First-principles data

Compound & Symmetry & Case & Functional & Result & observed \\
\hline
RbCa$_2$Th$_2$Ti$_4$VO$_{16}$ & C2/c & - & DFT-r2SCAN & net magnetization 0.00 μ_B/atom & - \\
Ta$_2$W$_4$Mo$_3$ intermetallic & P4/nmm & Cu in dilute solid solution & DFT-PBEsol & Cu solution energy E$_{sol}$ 1.69 eV; solution energy of Cu at the solubility limit 1.69 eV; change in crystal volume on incorporating a single copper impurity -4.6 Å^3; solution enthalpy difference (at saturation minus from the element) 0.00 eV & - \\
Co$_4$PtB$_3$ (cobalt platinum boride) & I4/mcm & - & DFT-r2SCAN & shear elastic modulus 75.6 GPa; modulus of elasticity in tension 205 GPa & - \\
Zn3As2S2 & I41/amd & (103) surface & r2SCAN+rVV10 & workfunction 5.11 eV & - \\
Cd$_{31}$RhTe$_{24}$Se$_8$ & Cmm2 & - & r2SCAN+rVV10 & highest magnetic moment on any atom 1.58 μ_B; J$_s$ 0.00 T; magnetic energy difference ΔE = E$_{other}$ − E$_{FM}$ (lowest-energy other order) -8 meV per magnetic atom & - \\
barium thorium oxide & Pnma & - & r2SCAN+U & theoretical electronic band gap 4.71 eV & - \\
Be$_{19}$SiS$_{19}$ & P3 & (10$\bar{1}$0) face & DFT-r2SCAN & surface energy σ 0.88 J m-2 & - \\
HfGe$_4$O$_{10}$ & Pbcn & - & DFT-HSE06 & theoretical E$_g$^dir 4.99 eV & - \\
ordered In$_{0.5}$Al$_{0.5}$P & I$\bar{4}$2d & - & evGW0 & theoretical electronic band gap 2.64 eV & In0.5Al0.5P (alloy, F-43m): smallest direct gap = 2.69 eV (film, 5 K) \\
HgZn3TeSe3 & R3m & - & HSE06 with spin-orbit coupling & minimum direct gap minus fundamental gap from HSE06 with spin-orbit coupling 0.00 eV; HSE06 band gap reduction due to spin-orbit coupling 0.16 eV & - \\
IrSiS & P2$_1$/c & carriers: holes & HSE06 with spin-orbit coupling where it matters, averaged at 300 K, over all directions & HSE06 mean hole effective mass m$_h$* 0.48 mₑ & - \\
CsSnP & P63mc & - & DFT-r2SCAN & net magnetization 0.00 μ_B/atom & - \\
Ca$_3$C$_{24}$F$_2$ & P6/mmm & - & r2SCAN+rVV10 & net magnetization 0.00 μ_B/atom & - \\
lead hafnium oxide & R3c & - & DFT-r2SCAN & formation energy per atom -2.76 eV atom⁻¹ & - \\
thorium molybdate & P4/nnc & - & DFT-HSE06 & theoretical E$_g$^dir 5.24 eV; theoretical E$_g$ (with SOC) 5.22 eV & - \\
cobalt monophosphide & P2$_1$/c & - & DFT-r2SCAN & formation energy per atom -0.45 eV atom⁻¹ & CoP (Pnma): formation enthalpy = -146 kJ/mol (298 K) \\